{"formula": "Be3N2", "sg": "P63/mmc", "case": "+3% biaxial strain in the (0001) plane", "xc": "rSCAN", "cell volume per atom [Å3/atom]": 7.1, "measured": "unstrained Be3N2 (Ia-3): volume 6.75 Å³/atom (diffraction)"}
{"formula": "Mg2P2O7", "sg": "P21/c", "case": "on the lattice of Fe2P2O7", "xc": "HSE", "calculated lowest direct band-gap energy E_dir [eV]": 7.443}
{"formula": "FeTe", "sg": "P6_3/mmc, No. 194", "xc": "DFT-LDA", "remark": "doubtful", "cell volume per atom [Å3/atom]": 16.5, "measured": "volume 17.67 Å³/atom (diffraction)"}
{"formula": "Zn4SeTe2S", "sg": "Cm, No. 8", "case": "uniaxially strained by +0.8% along [001]", "xc": "HSE", "me* [m₀]": 0.16}